Computed values

In4P2AsSb [Pm]
functional: PET-OMat-S+D3(BJ) (machine-learned potential)
volume per atom: 28.6 A^3/atom

Sr2Hg2CTe [P-6]
functional: MACE-MPA-0 (machine-learned potential)
volume per atom: 27.0 A^3/atom

V2WMoS8 [Pmm2]
functional: LDA
volume per atom: 16.4 A^3/atom

ZnPb3 [Fm-3m]
functional: PBEsol
volume per atom: 26.8 A^3/atom

CaCdHg6S8 [P-42m], external pressure of 8 GPa
functional: PBEsol
volume per atom: 23.2 A^3/atom

Al3GaN4 [Pm-3m], +0.75% biaxial strain in the (001) plane
functional: MACE-MPA-0+D3(BJ) (machine-learned potential)
volume per atom: 8.6 A^3/atom

ZrTaNbVC4 [R3m], biaxial ε∥ = +2%, (0001) plane
functional: PBEsol
volume per atom: 11.1 A^3/atom

SnSi2O6 [C222]
functional: SevenNet-0+D3(BJ) (machine-learned potential)
volume per atom: 16.3 A^3/atom

CoAu4 [P-1]
functional: PET-OMat-S (machine-learned potential)
volume per atom: 16.8 A^3/atom

K2Te [Fm-3m]
functional: PBEsol
volume per atom: 44.3 A^3/atom
measured: volume = 45.15 Å³/atom (diffraction)

InGaAl2SbAs3 [Pm], at 2 GPa
functional: PET-OMAD-S (machine-learned potential)
volume per atom: 24.7 A^3/atom

Be3MgO4 [Pm]
functional: PBEsol
volume per atom: 8.1 A^3/atom

orthorhombic perovskite barium titanate, biaxial ε∥ = -1.2%, (100) plane
functional: PBE
volume per atom: 13.3 A^3/atom
measured: unstrained BaTiO3 (Amm2): volume = 12.85 Å³/atom (diffraction)

CdZn5As4 [P-42m]
functional: PBEsol
volume per atom: 20.9 A^3/atom

PbCdSe2 [P4/mmm]
functional: PET-OMAD-S (machine-learned potential)
volume per atom: 25.5 A^3/atom

SnGe3 [P3m1]
functional: LDA
volume per atom: 24.5 A^3/atom

Er2Fe11Ni6 [R-3m]
functional: PBE
volume per atom: 13.0 A^3/atom

In4GaAl2P7 [R3m], uniaxial [0001] strain of -3%
functional: GFN1-xTB (tight binding)
volume per atom: 23.9 A^3/atom

Ge3Si5C4 [Pm], at 10 GPa
functional: PBE
volume per atom: 12.8 A^3/atom

Li2HCl [R-3m], uniaxial [1-100] strain of +2%
functional: PBEsol
volume per atom: 12.9 A^3/atom

CoFeB [Ima2], +1.6% biaxial strain in the (001) plane
functional: PBEsol
volume per atom: 8.7 A^3/atom

GdFePt [Imma], biaxial ε∥ = +2.4%, (001) plane
functional: PBE
volume per atom: 18.3 A^3/atom

silica [Cc]
functional: non-SCC DFTB (tight binding)
volume per atom: 14.3 A^3/atom
measured: volume = 14.74 Å³/atom (diffraction)

MgLu2In [Fm-3m]
functional: r2SCAN+rVV10
volume per atom: 24.4 A^3/atom